Simulation summary

r2SCAN run on Fe3Co, (010) film, about 8 Å thick ({110} on the underlying cubic axes), with Mn for the outermost Co finished: net magnetic moment = 2.78 μB/atom
PBE run on Cu3Au-type MnPt3(111), 4.5 Å film finished: net magnetic moment = 1.14 μB/atom
r2SCAN run on CoMnP(010) (space group Pnma), 3.4 Å film finished: net magnetic moment = 1.63 μB/atom
r2SCAN run on beta-FeB(001) (space group Pnma), 4.0 Å film finished: net magnetic moment = 1.09 μB/atom
PBE run on NiMgO2(10-10) (space group R-3m), 3.5 Å film finished: net magnetic moment = 0.50 μB/atom
PBE+D3(BJ) run on MnBi2Te4 (space group R-3m), sheet, 1 layer finished: net magnetic moment = 0.71 μB/atom
PBEsol+U run on PrYH6 (space group P4/mmm) finished: net magnetic moment = 0.29 μB/atom
r2SCAN run on FePd5 (space group Cm) finished: net magnetic moment = 0.82 μB/atom
PBEsol run on NiFe (space group P-6m2), (11-20) surface, 6.2 Å film finished: net magnetic moment = 1.73 μB/atom
PBEsol run on Fe2MoB4 (space group Immm) finished: net magnetic moment = 0.20 μB/atom
r2SCAN run on Co3Mn (space group P4/mmm) finished: net magnetic moment = 2.21 μB/atom; vs expt.: Co0.75Mn0.25 (alloy, Fm-3m): saturation moment per atom = 0.5 μB (magnetisation)
PBEsol run on CoPt2Ni2 (space group Imm2), (010) surface, 7.2 Å film finished: net magnetic moment = 0.83 μB/atom
PBEsol run on NiSi2, (111) film, about 12 Å thick, with Ti for the outermost Si finished: net magnetic moment = 0.04 μB/atom
PBEsol run on CrO2, (100)-oriented slab, about 9 Å thick finished: net magnetic moment = 0.67 μB/atom
PBE run on FeCo, (110)-oriented slab, about 8 Å thick, with Ti for the outermost Fe finished: net magnetic moment = 1.12 μB/atom
vdW-DF run on ordered Mn2RuSi0.75Ge0.25 (space group P-43m) (remark: doubtful) finished: net magnetic moment = 0.50 μB/atom
LDA run on CuCo(11-20) (space group P-6m2), 6.1 Å film finished: net magnetic moment = 0.80 μB/atom
PBEsol run on FeMn, (101)-oriented slab, about 8 Å thick ({111} on the underlying cubic axes), with Pt for the outermost Mn (remark: doubtful: the cells may be in different spin or electronic states, so their differences needn't come from the stated change) finished: net magnetic moment = 0.54 μB/atom
PBE+rVV10L run on bcc Fe(111) (space group Im-3m), 7.2 Å film finished: net magnetic moment = 2.41 μB/atom
PBE run on alpha-MnS(001), 15.3 Å film (remark: not the ground state) finished: net magnetic moment = 2.30 μB/atom
LDA run on orthorhombic MnP (space group Pnma) finished: net magnetic moment = 0.72 μB/atom; vs expt.: saturation moment per atom = 0.65 μB (MnP type, saturation magnetisation)
PBEsol run on CoFe2V(110) (space group P4/mmm), 8.1 Å film (remark: doubtful) finished: net magnetic moment = 1.12 μB/atom
PBEsol run on CrFeSeTe (space group P3m1), (11-20) surface, 7.7 Å film finished: net magnetic moment = 1.16 μB/atom
HSE06 run on NbVO4 (space group Cmmm) finished: net magnetic moment = 0.33 μB/atom
PBEsol run on MnFe2(001) (space group I4/mmm), 15.9 Å film (remark: doubtful) finished: net magnetic moment = 0.77 μB/atom
PBE+U run on CoFeLi2O4(010) (space group C2/m), 4.2 Å film finished: net magnetic moment = 0.88 μB/atom
LDA run on AgCrS2 (space group R3m), (11-20) surface, 6.9 Å film finished: net magnetic moment = 0.75 μB/atom
RPBE run on Ru3HgC (space group R-3m) finished: net magnetic moment = 0.14 μB/atom
PBEsol run on Cr3Si (space group Fm-3m) finished: net magnetic moment = 0.24 μB/atom
PBEsol run on NiCo5Pt2 (space group Immm) (remark: doubtful) finished: net magnetic moment = 1.23 μB/atom
PBEsol run on NiPt2(0001) (space group P-3m1), 19.4 Å film finished: net magnetic moment = 0.50 μB/atom
r2SCAN+D4 run on LiGd (space group Pm-3m) finished: net magnetic moment = 4.32 μB/atom